DFT results

[r²SCAN+U+rVV10] HgV2I4 (mercury vanadium iodide) [#227]: volume = 36.5 Å³/atom
[DFT-PBE] BSi2Ti6 [#189]: bulk modulus = 150 GPa
[DFT-r2SCAN] LiScW2O8 (lithium scandium tungsten oxide) [#3]: magnetic moment = 0.00 μB/atom
[r²SCAN+U] Co2H3O10P2Pb [#2]: largest atomic moment = 3.03 μB, magnetisation = 0.00 T, lead of parallel spins over the best other order = -6 meV per magnetic atom
[DFT-PBE] Cs3Zr2Cl9 (cesium zirconium chloride) [#167], compare: mixture: volume in PBE = 33.52 Å³ per atom, formation energy in PBE = -1.971 eV per atom
[r²SCAN+rVV10] Ca3AlAs3 (calcium aluminum arsenide) [#62]: density = 3.63 g/cm³, energy above competing phases = -28 meV/atom, cohesive energy = 4.07 eV/atom
[r²SCAN+rVV10] CaSn3Se4 (calcium tin selenide) [#221]: volume = 26.7 Å³/atom
[DFT-HSE06] cubic ClCsO4 [#216]: calculated band gap = 7.26 eV
[DFT-PBEsol] OsO2 (osmium oxide) [#14]: volume = 10.3 Å³/atom [observed: OsO2 (P42/mnm): volume 10.75 Å³/atom (diffraction)]
[r²SCAN+D4] CuGe3LiTe4 [#156]: volume = 27.5 Å³/atom
[r²SCAN+U] As2CoO6 [#162]: magnetic moment = 0.00 μB/atom
[DFT-r2SCAN] O6Pb2SiTi [#31]: density = 5.90 g/cm³, energy above competing phases = 78 meV/atom, cohesive energy = 5.58 eV/atom
[r²SCAN+rVV10] LaVF7 (lanthanum vanadium fluoride) [#59]: shear modulus = 27 GPa, Young's modulus = 68 GPa
[r²SCAN+U] Li5Ni8Al5O18 (lithium nickel aluminum oxide) [#8]: magnetic moment = 0.00 μB/atom
[r²SCAN+rVV10] Cs2PdBr6 (cesium palladium bromide) [#139]: volume = 32.3 Å³/atom
[DFT-HSE06] Lu2O12S3 [#5]: calculated band gap = 7.40 eV
[HSEsol] Ag2SSe2Te [#36]: magnetic moment = 0.00 μB/atom
[r²SCAN+rVV10] Li3PS4 [Pmn21]: density = 1.93 g/cm³, energy above competing phases = -16 meV/atom, cohesive energy = 3.67 eV/atom
[DFT-HSE06] Al3NO5Si [#1]: calculated band gap = 6.52 eV
[r²SCAN+rVV10] YMn4Cu2Ge2 (yttrium manganese copper germanide) [#139]: volume = 15.8 Å³/atom
[r²SCAN+rVV10] Br2Cl2CuRb2 [#64] (remark: the magnetic order is undecided): largest atomic moment = 0.55 μB, magnetisation = 0.00 T, lead of parallel spins over the best other order = -1 meV per magnetic atom
[DFT-r2SCAN] NaB2AsO6 [R-3]: magnetic moment = 0.00 μB/atom
[r²SCAN+U] LiMnO2 [I41/a]: largest altermagnetic splitting = 0.48 eV, mean altermagnetic splitting = 0.156 eV, lead of the best altermagnetic order over the best other = 4.6 meV per magnetic atom
[DFT-r2SCAN] hexagonal Na3P [#194]: electronic permittivity by r2SCAN = 6.40
[DFT-HSE06] NiFeVO4 [Imma]: largest atomic moment = 3.78 μB, magnetisation = 0.16 T [observed: NiFeVO4 (spinel, Fd-3m): saturation moment per atom 0.1 μB]
[r²SCAN+rVV10] AgClHg4O4 [#15]: formation energy = -0.43 eV/atom
[r²SCAN+rVV10] GdHO2 [#186]: volume = 11.0 Å³/atom
[DFT-r2SCAN] ZnSnN2 (zinc tin nitride) [#26]: density = 6.55 g/cm³, energy above competing phases = -70 meV/atom, cohesive energy = 3.67 eV/atom
[DFT-r2SCAN] TiFe3Co8Al4 intermetallic [#123]: density = 7.14 g/cm³, energy above competing phases = 12 meV/atom, cohesive energy = 4.86 eV/atom, states at Fermi level = 0.21 per eV per atom
[r²SCAN+rVV10] C2ClPTa5 [#164]: magnetic moment = 0.00 μB/atom
[DFT (LDA)] F11PPb2Sr [#1]: density = 5.89 g/cm³
[DFT-PBE] KMgAs [P4/nmm]: volume = 27.4 Å³/atom